Simulation summary

zinc germanate (Zn2GeO4) in R-3 (single point on the r2SCAN geometry) was studied in G0W0 from HSE06, where its calculated direct gap Eg^dir equals 5.45 eV. In the lab, it shows a band gap of 4.6 eV (willemite).
Within BLYP, scheelite-type barium molybdate in I4_1/a is found to have an elastic tensor component C33 of 73.1 GPa, an elastic tensor component C44 of 23.7 GPa and an elastic tensor component C66 of 25.8 GPa.
chalcopyrite cadmium tin arsenide in I-42d was studied in PBEsol, where its average volume per atom equals 28 Å³ per atom.
Cs2Cd3Te4 in Ibam was studied in PBE0, where its calculated VBM–CBM gap equals 3.1 eV. Experimentally, it has a band gap of 2.45 eV (single crystal, direct, undoped).
Within PET-OMATPES (a learned potential that was trained on r2SCAN), at its own relaxed structure and not DFT's, LuAg2 in I4/mmm is found to have a formation enthalpy of -0.3 eV atom⁻¹.
alpha-samarium in R-3m was studied in r2SCAN+D3, where its average volume per atom equals 34 Å³ per atom. In the lab, Sm (R-3m) shows a volume of 33.12 Å³/atom (diffraction).
CaCu5-type LaNi5 in P6/mmm was studied in vdW-DF3-opt2, where its elastic tensor component C33 equals 268 GPa, its elastic tensor component C44 equals 64.7 GPa and its elastic tensor component C66 equals 49.6 GPa. As measured, LaNi5 (P6/mmm) has a C33 of 230 GPa (hexagonal) and a C44 of 59.9 GPa (hexagonal).
RbY(TeO3)2 in Pnma was studied in r2SCANh, where its average volume per atom equals 18 Å³ per atom. As measured, RbY(TeO3)2 (Pnma) has a volume of 17.90 Å³/atom (298 K, diffraction).
Within r2SCANh, tetrahydroxydiboron (H4B2O4) in P2_1/c is found to have a formation enthalpy of -1.4 eV atom⁻¹. Experiment gives H4B2O4 (phase not stated) a formation enthalpy of -1410 kJ/mol (single crystal, 298.15 K, solution reaction calorimetry).
AgAsSe2 in R-3m was studied in r2SCAN, where its average volume per atom equals 21 Å³ per atom. Measurements on AgAsSe2 (R-3m) find a volume of 22.54 Å³/atom (diffraction).
Within PBE, cadmium germanium phosphide chalcopyrite is found to have an average volume per atom of 23 Å³ per atom. In the lab, it shows a volume of 22.15 Å³/atom (diffraction).
cesium manganese bromide (CsMnBr3) in P6_3/mmc was studied in MS2, where its average volume per atom equals 33 Å³ per atom. When it is measured, the volume is 32.76 Å³/atom (diffraction).
hemimorphite (Zn4Si2O7(OH)2·H2O) was studied in rev-vdW-DF2, where its formation enthalpy equals -1.8 eV atom⁻¹. Experimentally, Zn4Si2O7(OH)2·H2O (Imm2) has a formation enthalpy of -3865 kJ/mol for Zn4Si2H4O10 (298.15 K, melt solution calorimetry).
Within r2SCAN0, D03 Fe3Ga in Fm-3m is found to have an average volume per atom of 13 Å³ per atom. In the lab, Fe3Ga (Pm-3m) shows a volume of 12.67 Å³/atom (diffraction).
Within G0W0 from r2SCAN, K2Au2SnS4 in P-1 (lattice parameters and atomic positions from r2SCAN+rVV10) is found to have a calculated VBM–CBM gap of 3.2 eV. In the lab, it shows a band gap of 2.78 eV.
Within vdW-DF2, antifluorite K2Se in Fm-3m is found to have a length of lattice vector a of 7.795 angstrom. When it is measured, a = 7.692 Å (antifluorite).
Within DD-RSH-CAM with spin-orbit coupling, BaV2O5(SeO3) in Pnma (single point on the r2SCAN geometry) is found to have a calculated VBM–CBM gap of 4.7 eV. Experiment gives it a band gap of 2.13 eV (powder, UV-vis diffuse reflectance).
kamiokite (Fe2Mo3O8) was studied in revTPSS, where its formation enthalpy equals -1.6 eV atom⁻¹.
Within LAK, NdGaO3 in Pnma is found to have an average volume per atom of 12 Å³ per atom. Experimentally, NdGaO3 (Pnma) has a volume of 11.44 Å³/atom (diffraction).
stannite-type copper cobalt tin sulfide was studied in HSE06, where its Co spin magnetic moment ms equals 2.51 μ_B.
antifluorite rubidium sulfide was studied in r2SCAN, where its average volume per atom equals 39 Å³ per atom. In the lab, it shows a volume of 37.31 Å³/atom (diffraction).
copper(II) metaarsenite (CuAs2O4) in P4_2/mbc was studied in r2SCAN0, where its calculated direct gap Eg^dir equals 5.18 eV.
epsilon-iron monosilicide in P2_13 was studied in r2SCAN, where its B0 equals 197 GPa. Measurements on it find a bulk modulus of 178 GPa (X-ray diffraction in a diamond anvil cell).
Within r2SCAN, rocksalt europium sulfide is found to have a formation enthalpy of -2.5 eV atom⁻¹. Experiment gives it a formation enthalpy of -443.5 kJ/mol (rock-salt, 298 K).